Computed values

1. (21-32) ZrTi₃ surface (space group P6₃/mmc, no. 194): DFT-r2SCAN (remark: perhaps lowered by a distortion) surface energy 2.11 J/m²
2. In₂SbAs (space group P-4m2, no. 115): DFT-r2SCAN formation energy per atom -0.30 eV per atom
3. MgAl2GeN4 (space group I-42m): PBE0 calculated Eg (direct) 5.46 eV, density 3.90 g/cm3, decomposition energy (negative if stable) 40 meV atom⁻¹
4. RhTaO4 (space group I41md): DFT-HSE06 calculated Eg (direct) 2.75 eV, bandgap calculated with spin–orbit coupling (SOC) 2.72 eV
5. (0 0 1) TmFe₂Al surface (space group Pmma, no. 51): DFT-r2SCAN workfunction 3.67 eV
6. CeSi (space group Pnma, no. 62): r2SCAN+rVV10 (remark: the magnetic order is undecided) largest atomic magnetic moment 1.03 μB, saturation magnetic polarisation Js 0.00 T, spin polarization ratio at the Fermi energy (absolute value) 0.00 %, ferromagnetic stabilization energy relative to the lowest competing magnetic order -3 meV per magnetic atom; vs lab value: saturation moment per atom 0.875 μB (orthorhombic FeB-type, single crystal)
7. Mg₂Ga₂O₅ (space group Pbcm, no. 57): DFT-r2SCAN magnetization M 0.00 μB/atom
8. huttonite (ThSiO₄): DFT-HSE06 calculated Eg (direct) 7.08 eV, density 7.25 g/cm3, decomposition energy (negative if stable) 28 meV atom⁻¹; vs lab value: density 7.1 g/cm³ (huttonite (monazite group), natural mineral)
9. Sn₂Si₂O₇ (space group P-1, no. 2): DFT-r2SCAN density 4.88 g/cm3, decomposition energy (negative if stable) 88 meV atom⁻¹, cohesive energy of the solid 5.57 eV per atom
10. baddeleyite-type TaON, gap: G0W0, wavelength: 589, thickness: 500: DFT-r2SCAN calculated Kane energy at the minimum direct band gap 0.45 eV
11. Ti₂₄Al₆BC₁₈ (space group P-62m, no. 189), spin-restricted: DFT-r2SCAN formation energy per atom -0.86 eV per atom
12. ZnSnSbAs (space group Cc): r2SCANh formation energy per atom -0.19 eV per atom
13. Sc₆NiSb₂ (space group P-62m, no. 189): DFT-r2SCAN density 4.80 g/cm3, cohesive energy of the solid 4.47 eV per atom, Fermi-level density of states 0.657 per eV per atom
14. Ag₂CdSnTe₄ (space group I-42m, no. 121): r2SCAN+rVV10 elongation of the equilibrium morphology 1, Wulff shape flatness 1.29, Wulff-averaged surface energy 0.39 J/m², formation energy of a 5-nanometer particle -0.118 eV per atom, ECS sphericity 0.94, proportion of the equilibrium crystal habit covered by {001} faces 25.1 %
15. AgIn₃Sb₂Te₂ (space group P-4m2, no. 115): r2SCAN+rVV10 formation energy per atom -0.26 eV per atom
16. SrCa₇Nb₁₆O₃₂ (space group Cm, no. 8): r2SCANh magnetization M 0.00 μB/atom